DFT results

At the HSE06 hybrid DFT level, Mn2Fe2PdNi [P2/m] shows a DOS within ~0.2 eV of E_F of 0.338 states/eV per atom, a spin polarization ratio near the Fermi energy of -37.51 % and a largest on-site spin moment of 4.093 μB.
According to HSE06 hybrid DFT, NiAs-type niobium monosulfide (biaxial ε_∥ = +3%, (10-10) plane) has a DOS within ~0.2 eV of E_F of 0.577 states/eV per atom, a mean Fermi velocity ⟨v_F⟩ of 6.326 10⁵ m/s, a strain-induced change in total energy of 28.53 meV atom⁻¹ and a mean biaxial stress (tension positive) of 9.623 GPa.
According to MACE-MPA-0 (machine-learned potential), OsPd5 [Cmmm] has a heat of formation of 0.17 eV per atom.
According to r2SCAN meta-GGA, LiCaScF6 [P3] has a heat of formation of -3.97 eV per atom.
According to DFT-LDA, Sr3SSe2 [P-3m1] has a theoretical direct gap E_g,dir of 2.514 eV.
At the DFT (PBEsol) level, Ti2Sn2Te3SSe4 [P1] (under +2.4% shear between [010] and [001]) shows a lowest q = 0 optical phonon frequency ν_opt (minus sign if imaginary) of 24.70 cm-1.
At the SCAN level, PdTe3Se2 [P2/m] shows a DOS within ~0.4 eV of E_F of 0.376 states/eV per atom.
At the r2SCAN meta-GGA level, CsKPdGe2 [P-6m2] shows a m_e* of 0.32 m0.
According to HISS, CsKPbF6 [P3m1] (remark: doubtful) has a reciprocal of the direction-averaged inverse hole effective mass of 4.814 m0.
According to DFT (PBEsol), Mg2Pt4Pd2B [I4/mmm] has a c33 of 256.7 GPa, a c44 of 62.19 GPa, a Poisson's ratio (Hill) of 0.347, an isotropic aggregate V_P of 4.552 km s⁻¹, a transverse elastic wave velocity in the polycrystal of 2.203 km s⁻¹ and a Θ_D (elastic) of 302.9 K.
According to r2SCAN meta-GGA, barium metaniobate (BaNb2O6) [Pbam] has a m_e* of 1.00 m0.
According to vdW-DF3-opt1, V3Au2 [I4/mmm] has a theoretical electronic band gap of 0.00 eV.
At the HSE06 hybrid DFT level, CaRhNiPb2 [I-4m2] shows a bulk modulus B of 67 GPa.
According to r²SCAN+SOC, BaAgSn [Imm2] has a DOS within ~0.2 eV of E_F of 0.280 states/eV per atom.
At the DFT (PBEsol) level, Cu [Fm-3m] shows a bulk modulus B of 165 GPa. Experiment gives it a bulk modulus of 133 GPa (typical textbook value).
According to DFT (PBEsol), L12 NbRu3 [Pm-3m] (+1% uniaxial deformation along [001]) has a DOS within ~0.2 eV of E_F of 1.075 states/eV per atom, a mean Fermi velocity ⟨v_F⟩ of 4.934 10⁵ m/s, a strain-induced change in total energy of 1.055 meV atom⁻¹ and a uniaxial stress (tension positive) of 2.555 GPa.
According to DFT (PBEsol), La2Sr2S3OCl2 [Pm] has a V/N of 35.8 A^3/atom.
At the BLYP+D3(BJ) level, Cs2Na2HgAs2 [R-3m] (remark: without LO-TO splitting) shows a top zone-centre optical mode of 232 cm-1.
According to PBEsol+DMFT, L12 Ni3Pd [Pm-3m] has a largest long-lived d-shell local moment in the paramagnetic state of 0.461 μB, an instantaneous d-shell moment (maximum over sites) of 1.046 μB and a mass enhancement m*/m of 2.764.
According to MACE-MPA-0 (machine-learned potential), manganese disilicide (MnSi2) [P6222] has a V/N of 11.4 A^3/atom.
According to MACE-MPA-0 (machine-learned potential), MgCd3SeS3 [Amm2] has a heat of formation of -0.82 eV per atom.
At the MACE-MPA-0 (machine-learned potential) level, Ga5AlN4Sb2 [Pmm2] shows a V/N of 16.2 A^3/atom.
At the SevenNet-l3i5+D3(BJ) (machine-learned potential) level, antimony tribromide (SbBr3) [P-1] (at 2 GPa) shows a V/N of 30.2 A^3/atom. In the lab, SbBr3 (P212121) at ambient pressure shows a volume of 34.39 Å³/atom (diffraction).
According to LDA+U, Cu3UO4 [I4/mmm] has a largest on-site spin moment of 1.166 μB.